DFT results

C₆GeSi₅ (#156) (on the lattice of SnSi5C6) was studied in PBE, where its hole mass (harmonic mean over directions) equals 0.570 m_e.

Within r²SCAN+D3(BJ), Mo₃ReS₆Se₂ (#156) is found to have a volume of 18.3 Å³ per atom.

Within PBEsol, CoFe₂Ni (#47) (-0.5% uniaxial strain along [010]) is found to have a lattice constant a of 2.494 Å, a lattice constant b of 3.480 Å, a lattice constant c of 5.019 Å, a density of 8.744 g/cm³, a mean distance to the nearest neighbour of 2.480 Å and a shortest distance from Co to its first shell of neighbours of 2.479 Å.

rock-salt AsLa (#225) was studied in r2SCAN, where its volume equals 29.8 Å³ per atom. As measured, AsLa (Fm-3m) has a volume of 29.09 Å³/atom (diffraction).

Within LDA, rock-salt SnTe (Fm-3m) is found to have a longitudinal speed of sound in a polycrystal of 3.722 km/s, a transverse speed of sound in a polycrystal of 2.214 km/s and an elastic Debye temperature of 233.5 K. In the lab, SnTe (Fm-3m) shows a longitudinal speed of sound of 3250 m/s (ultrasonic pulse echo), a transverse speed of sound of 1750 m/s, or 1.75 km/s (ultrasonic pulse echo) and a Debye temperature of 150 K (rock salt, 300 K).

Within AM05, Nb₂O₉Pb₃Zr (#65) is found to have a density of states within about 0.4 eV of the Fermi level of 0.317 states/eV per atom.

Within PBEsol, LaYAl2O6 (Imm2) is found to have a volume of 10.5 Å³ per atom.

LaO₂SV (#123) was studied in LAK (remark: not the ground state), where its net magnetic moment equals 0.39 μB per atom.